formula  symmetry  case  method  atomic volume [Å^3/atom]  expt.
Ge2SSe  Amm2  -  rVV10  22.9  -
rhombohedral PdCo3GeSi3  R3  -1% biaxial strain in the (0001) plane  PET-MAD-S 1.6 (machine-learned potential)  11.6  -
CaAgAs  P63/mmc  -  DFT-r2SCAN  22.4  CaAgAs (P-62m): volume = 21.32 Å³/atom (diffraction)
B2 CoFe  Pm-3m  -  DFT-r2SCAN  11.4  volume = 11.66 Å³/atom (diffraction)